Simulation summary

PET-OMAD-S (machine-learned potential) run on (010)-oriented Ge2N2O surface (space group Cmc21, orthorhombic), thickness t = 5.8 Å finished: specific surface energy = 1.56 J m⁻²
DFT (r2SCAN) run on MnNi3O4 (space group P2/m, monoclinic), Fe_{Mn}, substituted fraction x = 1/4 finished: electronic density of states near the Fermi level (within about 0.4 eV) = 0.132 states/eV per atom, spin polarization P close to the Fermi level = 34.09 %, M_tot per cell = 0.961 Bohr magnetons, largest on-site spin moment = 4.085 Bohr magnetons
PET-OMAD-S+D3(BJ) (machine-learned potential) run on Zn2PBr (space group R3m) finished: E_f = -0.36 eV atom⁻¹
DFT-PBE run on GeHfO4 (space group P63mc, hexagonal), Ga_{Ge}, substituted fraction x = 1/6 finished: unit cell dimension a = 6.046 Å, lattice parameter c = 9.857 Å, avg. dopant–NN distance (4 neighbors) = 1.836 Å, atomic volume change ΔΩ/Ω_0 = 1.278 %
DFT-PBE run on Ti2Rh3Co3 (space group P-4m2, tetragonal), Ni_{Co} (next to 4 Co, 4 Rh and 4 Ti), 8.33% Ni doping finished: unit cell dimension a = 3.720 Å, lattice parameter c = 7.481 Å, avg. dopant–NN distance (12 neighbors) = 2.612 Å, atomic volume change ΔΩ/Ω_0 = 0.136 %
DFT-PBEsol run on (001)-oriented cubic Na3SbSe4 surface, thickness t = 7.4 Å finished: conduction band minimum below the vacuum level = 4.35 eV
DFT-PBEsol run on MgY2C2 (space group P-6m2, hexagonal), Ag_{Mg}, substituted fraction x = 1/7 finished: unit cell dimension a = 3.722 Å, lattice parameter c = 7.430 Å, avg. dopant–NN distance (3 neighbors) = 2.164 Å, atomic volume change ΔΩ/Ω_0 = -0.305 %
DFT-PBEsol run on (010)-oriented CrTaO4 surface (space group Cmmm, orthorhombic), thickness t = 9.8 Å (remark: doubtful: differences from other cells or methods may come from unequal k-meshes, smearings or other settings) finished: largest on-site spin moment = 2.312 Bohr magnetons
DFT (LDA) run on ordered Ge0.375Si0.625 (space group Cm, monoclinic), V_{Si}× (site 5 of 5), 32 atoms/cell finished: mean outward displacement of first-shell atoms from the defect site = -0.113 Å, maximum displacement of a host atom from its unrelaxed position = 0.389 Å
DFT (LDA) run on Ti2PbBiO6 (space group R3), sheet, 2 layers (remark: doubtful) finished: electron work function = 3.10 eV
DFT-PBE run on ordered Sc0.5Al0.5N, slab model of the (11-20) surface, ~9 Å thick ({110} of the parent cubic lattice), outermost Al replaced by B finished: conduction band minimum below the vacuum level = 2.85 eV
DFT-PBE run on LaGd3O6 (space group Pm), As substituting for O (site 1 of 6), 1 in 18 finished: unit cell dimension a = 6.262 Å, lattice parameter b = 3.787 Å, lattice parameter c = 6.729 Å, avg. dopant–NN distance (12 neighbors) = 3.043 Å, atomic volume change ΔΩ/Ω_0 = 6.267 %
DFT (r2SCAN) run on Nb2WCN2 (space group Amm2) finished: E_f = -0.76 eV atom⁻¹
DFT (LDA) run on Mo3ReS8 (space group Pmm2) finished: electronic density of states near the Fermi level (within about 0.4 eV) = 0.239 states/eV per atom
DFT-PBE run on (11-20)-oriented RhCo surface (space group P-6m2, hexagonal), thickness t = 5.3 Å finished: specific surface energy = 2.32 J m⁻²
DFT-PBEsol run on Na3BiO4 (space group Cmmm, orthorhombic), N_{O} (6-fold site), ε_biaxial = -0.8%, strain plane (001) in the ordered-cell basis, N doping level 12.5% finished: M_tot per cell = 1 Bohr magnetons, largest on-site spin moment = 0.665 Bohr magnetons
DFT (r2SCAN) run on (110)-oriented zincblende AlSb surface, thickness t = 11.0 Å finished: IP = 5.09 eV; vs observed: ionisation energy = 5.22 eV (single crystal, (110) face, 2e+17 carriers per cm³, 300 K, p-type, photoemission threshold)
DFT-PBEsol run on Pt2Mo-type VNi2 (space group Immm) finished: volume per atom = 11.0 Å3/atom; vs observed: volume = 11.57 Å³/atom (diffraction)
revPBE run on ordered W0.75Mo0.25O3 (space group P4, tetragonal), Ta_{W} (site 2 of 3), substituted fraction x = 1/6 (remark: doubtful: it includes the strain energy of another functional's geometry) finished: energy of substitution = -0.52 eV
DFT-PBE run on LiRhB2 (space group P-6m2, hexagonal), C_{B}, substituted fraction x = 1/12 (remark: doubtful: the average over energy may be far from the value at the Fermi level itself, and can even change the other way) finished: electronic density of states near the Fermi level (within about 0.4 eV) = 0.367 states/eV per atom
DFT-PBE run on NbMnN (space group I41md), (110) surface, 6.0 Å film finished: net spin moment = 0.71 Bohr magnetons per atom
optB88-vdW run on (100)-oriented Si2CN4 surface (space group Aea2, orthorhombic), thickness t = 11.1 Å (remark: doubtful: it includes the strain energy of another functional's geometry) finished: specific surface energy = 1.42 J m⁻²
optB88-vdW run on τ-Ni23B6, Pt_{Ni} (next to 4 Ni), substituted fraction x = 1/23 (remark: doubtful) finished: electronic density of states near the Fermi level (within about 0.4 eV) = 1.040 states/eV per atom, spin polarization P close to the Fermi level = -11.52 %, M_tot per cell = 1.768 Bohr magnetons
DFT-PBE run on ZrO2, slab model of the (001) surface, thickness t ≈ 14 Å finished: unit cell dimension a = 4.032 Å, average distance from each atom to its closest neighbor = 2.084 Å, thickness t measured between outermost atomic centres = 11.80 Å